First-principles data

With GAM, we obtain for Hf2V2SiGe in I4mm an average volume per atom of 15.8 Å³ per atom.
Calculations on SnReS4 in C2/m with rVV10 yield an average volume per atom of 21.4 Å³ per atom.
With DFT-r2SCAN, we obtain for Cu5Zn2Ga in I4/mmm (uniaxial strain ∥ [110]: +2.4%) an average strain perpendicular to the loading direction of -1.035 %.
With DFT-PBEsol, we obtain for CsFeI2Br in C2/m (up-up-down magnetic order) a largest atomic spin magnetic moment of 3.190 μ_B and a total energy with respect to the ferromagnetically initialised state of -2.905 meV per Fe atom.
Calculations on La2SnBr2 in P-3m1 with GW (G0W0 from HSE06) yield a computed energy band gap of 0.50 eV.
With DFT-PBEsol, we obtain for Sn3PtNi12 in P4/mmm a near-Fermi-level density of states (DOS, window half-width ≈ 0.4 eV) of 1.155 states/eV per atom, a spin polarisation in the vicinity of the Fermi level of -9.38 % and a largest atomic spin magnetic moment of 0.234 μ_B.
With DFT-r2SCAN, we obtain for BaYCu2Ga2 in P-3m1 (uniaxial strain ∥ [1-100]: +1.2%) a lattice parameter a of 4.527 Å, a unit-cell edge length c of 7.823 Å, a crystallographic density Dx of 5.946 g cm⁻³, a mean nearest-neighbour distance of 2.808 Å, a shortest center-to-vertex distance in the Ba coordination polyhedron of 3.579 Å and a maximum first-shell bond length around barium of 3.912 Å.
Calculations on SrNi2Pb2 in I4/mmm with SevenNet-0 (machine-learned potential) (remark: doubtful: it relaxed to a cell whose proportions differ from the given one's by over 8%) yield a formation energy from the elements of -0.11 eV atom⁻¹.
With DFT-PBEsol, we obtain for LaSH in P-6m2 a bulk elastic modulus of 87 GPa.
Calculations on CsKCu2C4 in P4/mmm with DFT-HSE06 yield an average volume per atom of 26.6 Å³ per atom.
With DFT-r2SCAN, we obtain for niobium monosulfide (NbS) in P-6m2 (+1.5% isotropic strain within the (0001) plane) a lattice parameter a of 3.350 Å, a unit-cell edge length c of 3.282 Å, a crystallographic density Dx of 6.506 g cm⁻³, a mean nearest-neighbour distance of 2.536 Å, a shortest center-to-vertex distance in the Nb coordination polyhedron of 2.536 Å and a maximum first-shell bond length around niobium of 2.536 Å. When unstrained NbS (P-6m2) is measured, a = 3.35, c = 3.2 Å (diffraction).
Calculations on RbCaLuF6 in P-6 with DFT-r2SCAN (remark: without LO-TO splitting) yield a highest phonon wavenumber at q = 0 (without LO–TO splitting) of 430 cm⁻¹.